Within PBEsol, TiMoN (No. 109) is found to have an electronic DOS in a window of about ±0.4 eV centered on the Fermi energy of 0.714 states/eV per atom and an energy relative to the I4̄m2 ordering of -12.70 meV atom⁻¹.
Within TPSS, wurtzite CdSe is found to have a heat of formation of -0.60 eV per atom. As measured, it has a formation enthalpy of -144.4 kJ/mol (298 K, third-law analysis of optical vapour pressures and published emf data).
Within HSE06@PBE, tetragonal rutile SnO₂ ([001], [100] shear strain component = +2.4%) is found to have a calculated lowest direct bandgap of 2.720 eV. As measured, unstrained SnO2 (rutile, P42/mnm) has a band gap of 3.8 eV (powder, UV-vis-NIR diffuse reflectance).
Within PET-OMat-S (machine-learned potential), Ca₃CS (No. 221) (remark: without LO-TO splitting) is found to have a highest Γ-point phonon frequency of 385 1/cm.
Within PBE, FeCoPt2 (F-43m) is found to have a ρ_calc of 14.81 g/cm^3, a ⟨d_NN⟩ of 2.640 Å, an a-axis length of 6.096 Å and an average Pt-site bond length (8 nearest neighbors) of 2.640 Å.
Within PBEsol, MnSe (No. 194) (+1.2% (112̄0) biaxial strain) (remark: not the ground state) is found to have an electronic DOS in a window of about ±0.2 eV centered on the Fermi energy of 0.761 states/eV per atom, a mean Fermi velocity ⟨v_F⟩ of 3.824 10⁵ m/s, a near-E_F spin polarization of -5.61 %, a largest on-site spin moment of 3.692 Bohr magnetons, an E_strain of 0.676 meV atom⁻¹ and an average in-plane normal stress (+ tensile, − compressive) of 0.868 GPa.
Within PBE, GeHfSiO₆ (No. 1) is found to have a calculated lowest direct bandgap of 4.656 eV.
W3MoS7Se (P3m1) (+2% biaxial strain in the (0001) plane) was studied in PBE+D3(BJ), where its volume per atom equals 18.3 A^3/atom.